First-principles data

TaC, (11-20) slab, thickness ≈ 8 Å, W substituted for the outermost Ta by GGA-PBEsol → DOS near EF (about ±0.2 eV) 0.598 states/eV per atom
Al(001) surface, 4.0 Å thick by LDA → surface energy per unit area 1.14 J/m2; vs observed: Al (Fm-3m): mean surface energy 0.98 J/m²
InGaSe2 (space group P3m1), 2D form, 2 layers thick by r2SCAN+D3(BJ) (remark: doubtful) → VBM depth below vacuum 6.04 eV
Si4O7N (space group P1), intermediate defect pair by HSE06@PBE → theoretical maximum bandgap in the neighbourhood of the Fermi energy 3.409 eV, theoretical occupied-unoccupied gap 2.571 eV, net spin magnetic moment per cell 2 μ_B, largest local magnetic moment (spin contribution) 0.289 μ_B
Si2GeSn (space group Pmm2), manganese on the silicon site (MnSi) (next to 2 Ge and 2 Si), site fraction 1/16 by GGA-PBEsol (remark: doubtful: the moment doesn't fit the electron count, so bands are partly filled on this k-mesh) → net spin magnetic moment per cell 3.249 μ_B, largest local magnetic moment (spin contribution) 3.107 μ_B
Sn3SeTe2(10-10) surface (space group P-3m1), 3.8 Å thick by r²SCAN (remark: doubtful: it includes the strain energy of another functional's geometry) → surface energy per unit area 0.46 J/m2
SnSe2(110) surface (space group I-42d), 10.2 Å thick by PW91 → conduction band minimum below the vacuum level 4.73 eV; vs observed: SnSe2 (P-3m1): electron affinity 5.18 eV (n-type)
Zn2PBr (space group P2) by LDA (remark: doubtful: it includes the strain energy of another functional's geometry) → formation energy -0.43 eV/atom
wurtzite CdSe(10-10) surface (space group P6_3mc), 11.4 Å thick by MACE-MPA-0 (machine-learned potential) → surface energy per unit area 0.24 J/m2
InP, neutral oxygen at an interstitial site (O_i), indium-rich, 32 atoms/cell by SevenNet-0 (machine-learned potential) → formation energy -0.98 eV
ZnO (space group F-43m) by SevenNet-l3i5 (machine-learned potential) → atomic volume 12.4 Å^3/atom; vs observed: ZnO (P63mc): volume 11.90 Å³/atom (293 K, diffraction)
TiTaCo6 (space group P4/mmm), hafnium on the tantalum site (HfTa), site fraction 1/4 by vdW-DF-cx (remark: doubtful: it includes the strain energy of another functional's geometry) → substitution energy E_sub 0.27 eV
Pb3Sn2GeP6 (space group P31m) by PBE+D3(BJ) → formation energy 0.12 eV/atom
AlInGa2SbAs3 (space group Pm) by PET-MAD-S 1.6 (machine-learned potential) → atomic volume 25.7 Å^3/atom
Ni by WC → DOS near EF (about ±0.4 eV) 1.461 states/eV per atom, spin polarization near the Fermi level -70.36 %, largest local magnetic moment (spin contribution) 0.700 μ_B; vs observed: ordered moment 0.6 μB (for Ni, reduced to saturation at 0 K)
Ge2BiSbTe5(010) surface (space group Cm), 6.1 Å thick by LAK → conduction band minimum below the vacuum level 3.68 eV